Calculations on GaAlO₃ (space group R32, no. 155) ((0001) biaxial strain, ε = +1.5%) with HSE06@PBE yield a theoretical band gap of 5.50 eV. In the lab, GaAlO3 (alloy, R-3c) shows a band gap of 6.45 eV (film, XPS energy-loss onset). With HSE06@PBE, we obtain for InGa₄AlP₆ (space group P3m1, no. 156) a theoretical band gap of 1.80 eV. Calculations on TiF₂Br₂ (space group Cmmm, no. 65) with optB88-vdW yield a theoretical band gap of 0.40 eV. Calculations on WMoTe4 (space group P-6m2) with HSE06@PBE yield a theoretical band gap of 1.00 eV. With r2SCAN, we obtain for Cd₂Sn₂AsP₃ (space group Fmm2, no. 42) (remark: doubtful: the gap is so narrow that the bands may be crossed or inverted) a theoretical band gap of 0.05 eV. Calculations on Ga₂Al₂As₃Bi (space group Pm, no. 6) (biaxially strained by +3% in the (001) plane, cell otherwise fixed) with HSEsol (remark: doubtful: the step to a band edge, which was taken from another method's bands, may not hold here) yield a theoretical band gap of 0.00 eV. Calculations on Ga₃AlP₂As₂ (space group Cm, no. 8) with HSE06@PBE yield a theoretical band gap of 2.08 eV. With PBE0@PBE, we obtain for CuPt-ordered Ga₀.₅Al₀.₅As (space group R3m, no. 160) (+3.6% strain along [0001], no Poisson relaxation) a theoretical band gap of 1.96 eV. Calculations on ordered Cd₀.₅Zn₀.₅O (space group R3m, no. 160) (at 6 gigapascals) with PBE (remark: doubtful: so small a gap may close between the k-points) yield a theoretical band gap of 0.04 eV. With HSE06@PBE, we obtain for zinc-blende GaN (space group F-43m) (at 3 GPa) a theoretical band gap of 2.88 eV. In experiments on GaN (zincblende, F-43m) at ambient pressure, the band gap is 3.27 eV (direct). Calculations on Mg₂GeSiN₄ (space group Pc, no. 7) (under uniaxial strain of -1% in the [100] direction) with rSCAN yield a theoretical band gap of 4.19 eV. With LAK, we obtain for Na2FCl (space group P4/mmm) a theoretical band gap of 6.19 eV. Calculations on HfF2I2 (space group P2/m) (on the lattice of HfF2Br2) with HSE06@PBE yield a theoretical band gap of 2.65 eV. Calculations on AlB₇P₈ (space group P6̄m2, no. 187) (at 4.5 gigapascals) with PBE+D3(BJ) yield a theoretical band gap of 0.00 eV. With SCAN, we obtain for Ca₄CBr₄ (space group I4/mmm, no. 139) (in the Ca₄CCl₄ lattice) a theoretical band gap of 0.89 eV. With PBEsol, we obtain for TiTaVN₃ (space group Imm2, no. 44) a theoretical band gap of 0.00 eV. With r2SCAN+D3(BJ), we obtain for ordered CsCl₀.₅Br₀.₅ (space group P4/mmm, no. 123) a theoretical band gap of 5.43 eV. With LDA, we obtain for ordered Sc₀.₆In₀.₄N (space group I4/mmm, no. 139) ((001) biaxial strain, ε = +1.5%) a theoretical band gap of 0.31 eV. With PBE0@PBE, we obtain for wurtzite ZnSe (space group P63mc) a theoretical band gap of 2.87 eV. In experiments on it, the band gap is 2.8 eV (wurtzite, 300 K, direct). With HSE06@PBE, we obtain for ZnPdO₂ (space group Pmna, no. 53) ((010) biaxial strain, ε = -1%) a theoretical band gap of 2.69 eV. Calculations on Zn3Al2Ge3N8 (space group Cmm2) (+2.25% biaxial strain in the (001) plane) with LDA (remark: doubtful: so small a gap may close between the k-points) yield a theoretical band gap of 0.04 eV. Calculations on Fe₂Co₃Ni₃ (space group P4mm, no. 99) ((001) biaxial strain, ε = -1.5%) with PBEsol yield a theoretical band gap of 0.00 eV. Calculations on Pb₂ZrTiO₆ (PZT 50/50) (space group P4/mmm, no. 123) with PBE yield a theoretical band gap of 1.66 eV. Calculations on ordered Sn₀.₅Ge₀.₂₅Si₀.₂₅ (space group P3m1, no. 156) with PBEsol0 (remark: doubtful: the run may have ended in a false, metastable or unconverged electronic or spin state) yield a theoretical band gap of 0.00 eV.